formula  space group  system  experiment  theory  remark  result
BN  -  neutral nitrogen monovacancy (V_N) in a sheet, periodic cell with 32 atoms  -  MS2  -  net spin moment of the cell 1 μB; largest spin moment on one atom 0.091 μB
Zn6SSe5  #156  phosphorus replacing sulfur (P_S), substituted fraction x = 1/4  -  PBEsol  doubtful  net spin moment of the cell 0.324 μB; largest spin moment on one atom 0.044 μB
orthorhombic GeSe  -  2D slab, 4-layer  GeSe (Pnma): band gap = 1.26 eV (nanostructure, 4 layers, diffuse reflectance)  LDA  -  computed band gap 0.47 eV
beta-Co  -  (1 1 1) slab, 15.9 Å thick film  -  PBE  doubtful  density of states within about 0.2 eV of the Fermi level 2.465 states/eV per atom